DFT results

AgBi16InLu14O48 (P1)
functional: r²SCANh
volume: 15.3 Å³ per atom

CdH2O6V2 (Pnma)
functional: r²SCAN+U
volume: 10.3 Å³ per atom

InNbO3 (R-3)
functional: r²SCAN
volume: 17.7 Å³ per atom

AlLi3P2 (Cmce)
functional: r²SCAN
volume: 16.3 Å³ per atom

RhBi3 (Pnma)
functional: rev-vdW-DF2
volume: 27.3 Å³ per atom

Co3CuNi2Te2 (P3m1)
functional: r²SCAN
volume: 17.1 Å³ per atom

CaZrS3 (C2/m)
functional: r²SCAN+rVV10
volume: 24.0 Å³ per atom

Au (P63/mmc)
functional: r²SCAN+rVV10
volume: 19.0 Å³ per atom
experiment: Au (Fm-3m): volume = 16.88 Å³/atom (293 K, diffraction)

NbWC (P3m1)
functional: r²SCAN
volume: 13.2 Å³ per atom

Ir2W (Cmcm)
functional: r²SCAN
volume: 14.6 Å³ per atom

La2Ta2O7Br2 (P42/m)
functional: r²SCAN
volume: 16.7 Å³ per atom

BrCl5Mg2Rb2 (P4/mmm)
functional: r²SCAN+rVV10
volume: 25.4 Å³ per atom

TeTh3 (P4/nmm)
functional: r²SCAN
volume: 32.5 Å³ per atom

Mg2Hg8SeS9 (P-4m2)
functional: r²SCAN+rVV10
volume: 25.3 Å³ per atom

Bi2Ru8ScZr5 (P4/mmm)
functional: r²SCAN+rVV10
volume: 17.1 Å³ per atom

GeO3Sr4 (Cmcm)
functional: r²SCAN
volume: 20.2 Å³ per atom

CdS (P42/mnm)
functional: r²SCAN
volume: 26.7 Å³ per atom
experiment: CdS (F-43m): volume = 24.81 Å³/atom (diffraction)

In3PtRh2 (Immm)
functional: r²SCAN
volume: 16.8 Å³ per atom

InNi3SbSn4 (P3m1)
functional: r²SCAN
volume: 20.1 Å³ per atom

Al2GaS6Sc (R3m)
functional: HSE06+D3
volume: 19.5 Å³ per atom

ZnBe2Te3 (Cmc21)
functional: r²SCAN+rVV10
volume: 24.1 Å³ per atom

LiBi3O3SIF (P21/m)
functional: r²SCAN+rVV10
volume: 18.5 Å³ per atom

BaCu2O4 (Imma)
functional: HSEsol
volume: 15.2 Å³ per atom

K2N2Ti (Ibam)
functional: r²SCAN
volume: 18.4 Å³ per atom